{"formula": "CrPCl", "case": "sheet", "xc": "DFT (PBEsol)", "net magnetization [Bohr magnetons per atom]": 0.67}
{"formula": "CaMnSO2", "sg": "P4/mmm", "case": "at 6 GPa", "xc": "DFT (PBE)", "net magnetization [Bohr magnetons per atom]": 0.00}
{"formula": "cubic LaFeO3", "sg": "Pm-3m", "case": "at 6 GPa", "xc": "DFT (PBE)", "remark": "doubtful", "net magnetization [Bohr magnetons per atom]": 0.53, "observed": "LaFeO3 (orthorhombic perovskite, Pnma) at ambient pressure: saturation moment per atom 0.0088 μB (single crystal, in a saturating field, weak ferromagnetic moment of canted antiferromagnet)"}
{"formula": "orthorhombic VHfO4", "sg": "Cmmm", "case": "+1.6% strain applied along the [100] axis", "xc": "DFT (PBEsol)", "net magnetization [Bohr magnetons per atom]": 0.17}
{"formula": "Ta3Ti3C4", "sg": "P3m1", "xc": "DFT (PBE)", "net magnetization [Bohr magnetons per atom]": 0.11}
{"formula": "V2STe2", "sg": "P-6m2", "case": "+3.6% shear strain between [1-100] and [11-20]", "xc": "DFT (PBEsol)", "net magnetization [Bohr magnetons per atom]": 0.25}
{"formula": "KTiHf2O6", "sg": "Fm-3m", "xc": "DFT (PBEsol)", "net magnetization [Bohr magnetons per atom]": 0.10}
{"formula": "cubic FeAg4F7", "sg": "F-43m", "xc": "PBE+U", "net magnetization [Bohr magnetons per atom]": 0.00}
{"formula": "PtCo3Si4", "sg": "Amm2", "case": "+1.12% shear strain between [100] and [001]", "xc": "DFT (PBEsol)", "net magnetization [Bohr magnetons per atom]": 0.17}
{"formula": "Y2MnAlO6", "sg": "R-3", "case": "on the lattice of La2MnAlO6", "xc": "DFT (PBE)", "net magnetization [Bohr magnetons per atom]": 0.40}
{"formula": "orthorhombic NbMn2TiO8", "sg": "Cmmm", "xc": "DFT (PBEsol)", "remark": "not the ground state", "net magnetization [Bohr magnetons per atom]": 0.51}
{"formula": "spinel Co3Se4", "xc": "PW91", "remark": "doubtful", "net magnetization [Bohr magnetons per atom]": 0.02}
{"formula": "LuLaCrGa6", "sg": "F-43m", "xc": "DFT (r2SCAN)", "net magnetization [Bohr magnetons per atom]": 0.26}
{"formula": "tetragonal Mn2Sb", "sg": "P4/nmm", "case": "under +4.5% shear between [001] and [110]", "xc": "DFT (PBE)", "remark": "not the ground state", "net magnetization [Bohr magnetons per atom]": 1.68, "observed": "unstrained Mn2Sb (P4/nmm): saturation moment per atom 0.553 μB (polycrystal, SQUID magnetometry)"}
{"formula": "trigonal Hf2V2S7Se", "sg": "P3m1", "xc": "DFT (r2SCAN)", "net magnetization [Bohr magnetons per atom]": 0.17}
{"formula": "cubic Fe4N", "sg": "P-43m", "xc": "DFT (r2SCAN)", "net magnetization [Bohr magnetons per atom]": 1.89, "observed": "Fe4N (Pm-3m): saturation moment per atom 1.8 μB"}